DFT results

At the PBEsol level, monoclinic IrCuAg2Co2 (#12) shows a density of 12.05 g/cm³, a mean distance to the nearest neighbour of 2.518 Å, a lattice constant a of 9.410 Å, a lattice constant b of 5.318 Å, a lattice constant c of 7.982 Å and a β of the conventional cell of 125.6 °.
At the r²SCAN level, NbNiSi3 (Cmmm) (-0.8% uniaxial strain along [001]) shows a density of states within about 0.2 eV of the Fermi level of 0.479 states/eV per atom, an energy relative to the unstrained cell of 0.626 meV/atom and a uniaxial stress, positive in tension of -1.661 GPa.
At the r²SCAN level, monoclinic SnY2Te4 (#8) (at p = 1.5 GPa) shows a volume of 33.9 Å³ per atom.
According to TASK, monoclinic AuCl3 (#14) has a calculated smallest direct gap of 1.662 eV.
At the PET-OMat-S (machine-learned potential) level, tetragonal Pd4Sr2As3 (#119) shows a bulk modulus of 81 GPa.
According to mBJ, calcite-type MnCO3 (uniaxially strained by +2% along [0001]) has a largest spin moment on one atom of 4.602 μB. When unstrained MnCO3 (calcite, R-3c) is measured, the ordered moment is 5 μB (for Mn).
According to PBEsol, monoclinic SnMgP2O8 (#12) (biaxial ε∥ = +1%, (010) plane) has an energy relative to the unstrained cell of 0.648 meV/atom and a mean in-plane stress, positive in tension of 1.345 GPa.
According to mBEEF, γ-MnS (P63mc) (at 1.5 GPa) (remark: not the ground state) has a largest spin moment on one atom of 4.488 μB. Measurements on MnS (wurtzite, P63mc) at ambient pressure find an ordered moment of 5 μB (for Mn).
At the MACE-MPA-0 (machine-learned potential) level, Ca2SnO4 (Pnma) shows a volume of 16.0 Å³ per atom. In experiments on Ca2SnO4 (Pbam), the volume is 13.02 Å³/atom (diffraction).
According to HSE06+D3(BJ), triclinic C4H9NO2Se (#2) (uniaxially strained by +1% along [010]) has a calculated smallest direct gap of 5.214 eV and a hole mass (harmonic mean over directions) of 2.548 m_e.
At the HSE06 level, MgCdSeTe (R3m) (-2% biaxial strain in the (10-10) plane) shows a lattice constant c of 21.32 Å, a density of 4.725 g/cm³, a mean distance to the nearest neighbour of 2.666 Å, a shortest distance from Cd to its first shell of neighbours of 2.645 Å, a longest distance from Cd to its first shell of neighbours of 2.773 Å and a strain normal to the (10-10) plane of 1.936 %.
According to r2SCAN-L, Zr3TiO8 (P-43m) has a volume of 11.0 Å³ per atom.
According to PBEsol, cubic Zr3MgN4 (#221) has a density of states within about 0.2 eV of the Fermi level of 0.173 states/eV per atom, a shear modulus (Hill average) of 173.5 GPa, a Young's modulus (Hill average) of 421.7 GPa, an elastic constant C11 of 511.9 GPa, an elastic constant C12 of 114.5 GPa and an elastic constant C44 of 158.4 GPa.
At the vdW-DF-C09 level, HgPb2Sn2Te5 (R3m) shows an energy of formation of -0.31 eV per atom.
According to HISS, triclinic BiPd4InSb2 (#1) (remark: doubtful: it includes the strain energy of another functional's geometry) has an energy relative to the Imm2 order of -10.54 meV/atom.
At the PET-OMAD-S (machine-learned potential) level, tetragonal PtVTi2N (#123) (biaxial ε∥ = -0.5%, (110) plane) shows a volume of 12.7 Å³ per atom.
According to r²SCAN, TiRh4ZnCdAl (P4mm) (+1% uniaxial strain along [001]) has a mean transverse strain of -0.355 %.
At the MACE-MPA-0 (machine-learned potential) level, V5RuGe2 (P-4m2) shows a lowest optical phonon at the zone centre (negative if imaginary) of 112.2 cm⁻¹.
According to HSE12, BeHgZn3Se5 (C222) (C2 order with 40% unlike pairs) (remark: doubtful: it includes the strain energy of another functional's geometry) has an energy relative to the Imm2 order with 40% unlike pairs of 1.620 meV/atom.
At the PET-OMAD-S (machine-learned potential) level, tetragonal PbMgSe2 (#122) shows a volume of 31.9 Å³ per atom.
At the r²SCAN level, tetragonal AlGeTaO6 (#102) (uniaxially strained by +1% along [001]) shows a volume of 10.0 Å³ per atom.
At the HSE06 level, rhombohedral BiCd2AcO6 (#146) (R3 ordered phase, 40% dissimilar pairs) shows a volume of 15.1 Å³ per atom.
At the HSE06 level, monoclinic Cu6Ba3SiGe2 (#12) (C2/m ordered phase, 56% dissimilar pairs) shows a calculated band gap of 0.00 eV.
According to TASK, cubic AuNa3Te2 (#214) has a calculated band gap of 3.51 eV.
According to PBEsol, monoclinic Zn6Pd2Pt (#12) has a mean distance from the Zn site to its 12 nearest neighbours of 2.701 Å.
According to PET-OMAD-S (machine-learned potential), monoclinic Ga4B4As6BiSb (#6) has a lowest optical phonon at the zone centre (negative if imaginary) of 45.87 cm⁻¹.
According to HSE06, triclinic BiRh4P3S4 (#1) (P1 ordered phase, 42% dissimilar pairs) has a density of 7.289 g/cm³, a mean distance to the nearest neighbour of 2.272 Å, a lattice constant a of 8.076 Å, a lattice constant b of 8.147 Å and a lattice constant c of 8.153 Å.
According to LDA, tetragonal AgSbH6 (#123) (P4/mmm ordered phase, 33% dissimilar pairs) has a density of states within about 0.4 eV of the Fermi level of 0.148 states/eV per atom.
At the PBEsol level, tetragonal Pt12NbZrSb2 (#139) shows an elastic constant C33 of 321.4 GPa, an elastic constant C44 of 82.56 GPa, a Poisson's ratio (Hill average) of 0.374, a longitudinal speed of sound in a polycrystal of 4.201 km/s, a transverse speed of sound in a polycrystal of 1.883 km/s and an elastic Debye temperature of 250.6 K.
According to HSE06, orthorhombic Ni14PtFe (#38) (biaxial ε∥ = -2.25%, (100) plane) has a density of states within about 0.4 eV of the Fermi level of 0.266 states/eV per atom, a spin polarisation near the Fermi level of -18.07 % and a largest spin moment on one atom of 3.315 μB.
According to MACE-MPA-0 (machine-learned potential), BaRhO6Br (P312) has a volume of 16.0 Å³ per atom.
According to AM05, orthorhombic Sn3SeTe2 (#71) has a volume of 30.4 Å³ per atom.